Computed values

- orthorhombic Nb$_{3}$CN$_{2}$ (Cmc2$_{1}$), neutral Nb vacancy defect (next to 1 C and 5 N), 24-atom supercell: DFT-PBEsol density of states within about 0.4 eV of the Fermi level 0.350 states/eV per atom
- LaThPt4Si4 (C2/m), Al substituting for Si (site 2 of 2), 1 in 12: hybrid DFT (HSE06) (remark: doubtful: the cells may differ in a second way, such as a distortion that only some of them made, so their differences needn't come from the stated change) density of states within about 0.4 eV of the Fermi level 0.341 states/eV per atom
- paramelaconite (Cu$_{4}$O$_{3}$): DFT (r2SCAN) density of states within about 0.4 eV of the Fermi level 0.173 states/eV per atom, spin polarisation near the Fermi level -7.74 %, largest spin moment on one atom 0.627 μB [experiment: ordered moment = 0.46 μB (for Cu, on Cu²⁺, the only magnetic site, by neutron diffraction, on a natural single crystal)]
- cubic Sc$_{3}$ZnO (Pm-3m), neutral Sc vacancy defect, 40-atom supercell: DFT (r2SCAN) density of states within about 0.4 eV of the Fermi level 0.485 states/eV per atom
- trigonal CaMgIn (P31m), neutral antisite Mg on the In sublattice (next to 3 Ca and 6 Mg), 27-atom supercell: hybrid DFT (HSE06) density of states within about 0.4 eV of the Fermi level 0.465 states/eV per atom
- tetragonal MoIr$_{5}$Al$_{4}$ (P4/mmm): DFT (r2SCAN) (remark: doubtful) density of states within about 0.4 eV of the Fermi level 0.263 states/eV per atom
- rhombohedral Ca$_{2}$RhIn$_{3}$ (R-3m), neutral antisite Ca on the Rh sublattice, 24-atom supercell: HSEsol density of states within about 0.4 eV of the Fermi level 0.398 states/eV per atom
- tetragonal Y$_{2}$Cu$_{3}$Zn$_{4}$Al (P-4m2): DFT-PBEsol (remark: doubtful: it relaxed to a cell whose proportions differ from the given one's by over 8%) density of states within about 0.4 eV of the Fermi level 0.511 states/eV per atom
- monoclinic HfTiPt$_{2}$Se$_{8}$ (P2/m): vdW-DF-cx density of states within about 0.4 eV of the Fermi level 0.256 states/eV per atom
- HfZr2Pd (P4/mmm), neutral Hf vacancy, 32-atom cell: HISS density of states within about 0.4 eV of the Fermi level 0.770 states/eV per atom
- orthorhombic Pt$_{3}$Sn$_{2}$ (Cmcm), neutral interstitial H atom, 30-atom supercell: DFT-PBEsol density of states within about 0.4 eV of the Fermi level 0.366 states/eV per atom
- La2Ir2Cu (C2/m): DFT (r2SCAN) density of states within about 0.4 eV of the Fermi level 0.566 states/eV per atom
- orthorhombic Mo$_{2}$IrRh$_{5}$ (Amm2), neutral antisite Rh on the Ir sublattice, 32-atom supercell: SOGGA density of states within about 0.4 eV of the Fermi level 0.783 states/eV per atom
- 1T-TaS$_{2}$, Pb dopant on a Ta site, 1 out of 18: HISS (remark: doubtful: the cells may differ in a second way, such as a distortion that only some of them made, so their differences needn't come from the stated change) density of states within about 0.4 eV of the Fermi level 0.321 states/eV per atom
- tetragonal Pt$_{2}$CuAl (P4/mmm): r2SCAN+rVV10 density of states within about 0.4 eV of the Fermi level 0.208 states/eV per atom
- trigonal HfTiGe (P31m): SCAN+rVV10 density of states within about 0.4 eV of the Fermi level 0.605 states/eV per atom